CdI2-type MnI2, cell and atomic positions from r²SCAN+U+rVV10 by G₀W₀@r2SCAN+U with spin-orbit coupling → calculated band gap 4.00 eV [experimental value: MnI2 (P-3m1): band gap 4.4 eV (film, 1 layer, scanning tunnelling microscopy and spectroscopy)]
FeOCl in Pmmn, cell and atomic positions from r²SCAN+U+rVV10 by PBEsol with ACBN0's U's → calculated band gap 2.18 eV [experimental value: band gap 1.9 eV]
Cs2Hg3I8 in Cm by B3LYP (remark: it relaxed far from the starting structure) → calculated band gap 3.10 eV
bismoclite (BiOCl) by vdW-DF-cx → calculated band gap 2.60 eV [experimental value: band gap 3.22 eV]